NiSb2O6 (P4_2/mnm, #136) by r²SCAN => B0 203 GPa
alpha-WB by r²SCAN => B0 362 GPa [experimental value: bulk modulus = 381 GPa (powder, radial X-ray diffraction in a diamond anvil cell to 36 GPa)]
VCrB4 (R-3m, #166) by r²SCAN => B0 297 GPa
Zr2HgS (R-3m, #166) by r²SCAN => B0 116 GPa
YPd2Be2 (I4/mmm, #139) by r²SCAN => B0 117 GPa
rock-salt LaAs by r²SCAN => B0 70 GPa [experimental value: bulk modulus = 92 GPa]
BaCaMn2Ge2 (P4/nmm, #129) by r²SCAN => B0 32 GPa
HfAg (P4/nmm, #129) by r²SCAN => B0 127 GPa
CaBe4SiAs2 (R-3m, #166) by r2SCAN+rVV10 => B0 84 GPa
TbBi2O4I (P4/mmm) by GGA-PBE => B0 64 GPa
LaNi2As2 (P4/nmm) by r²SCAN => B0 124 GPa
NiPt4Ga3 (Pbam, #55) by GGA-PBE => B0 181 GPa
Ti2RuAu2 (I4/mmm), no spin by r²SCAN => B0 191 GPa
Sc2IrGa8 (P4/mmm, #123), spin-unpolarized by r²SCAN => B0 96 GPa
HgSnTeO6 (P4_2nm, #102) by r2SCAN+rVV10 => B0 163 GPa
NiO2 (R-3m) by r2SCAN+rVV10 => B0 86 GPa
Na2GeO3 (Cmc21) by GGA-PBE => B0 53 GPa
Na3BiS3 (R3c) by GGA-PBE => B0 21 GPa
Ce2Co2In (P4/mbm, #127) by r²SCAN => B0 70 GPa
layered LiVO2 by r2SCAN+U => B0 130 GPa
Ba2Ca(BO3)2 (C2/m) by r2SCAN+rVV10 => B0 92 GPa
LaCuAl3 (I4mm) by GGA-PBE => B0 81 GPa
CsHg2Br5 (P2_1/m, #11) by r2SCAN+rVV10 => B0 16 GPa
VReNi3Si (R3m, #160) by r²SCAN => B0 271 GPa
ramsdellite MnO2 by r²SCAN => B0 154 GPa [experimental value: MnO2 (pyrolusite, P42/mnm): bulk modulus = 260 GPa (isothermal)]
GdPd2Al3 (P6/mmm, #191) by r²SCAN => B0 121 GPa
Mg2Ir2Si (C2/c), no spin by r²SCAN => B0 126 GPa
CaNiSi2O6 clinopyroxene by r2SCAN+U => B0 124 GPa [experimental value: bulk modulus = 124 GPa (single crystal, single-crystal X-ray P-V data to 7.76 GPa)]
HfCoCuAl4 (P4/mmm, #123), spin-unpolarized by r²SCAN => B0 130 GPa
V2NH (I4_1/amd, #141) by r²SCAN => B0 262 GPa
VIr4 (I4/m) by GGA-PBE => B0 323 GPa
MgCrB4 (P6/mmm, #191), spin-unpolarized by r²SCAN => B0 205 GPa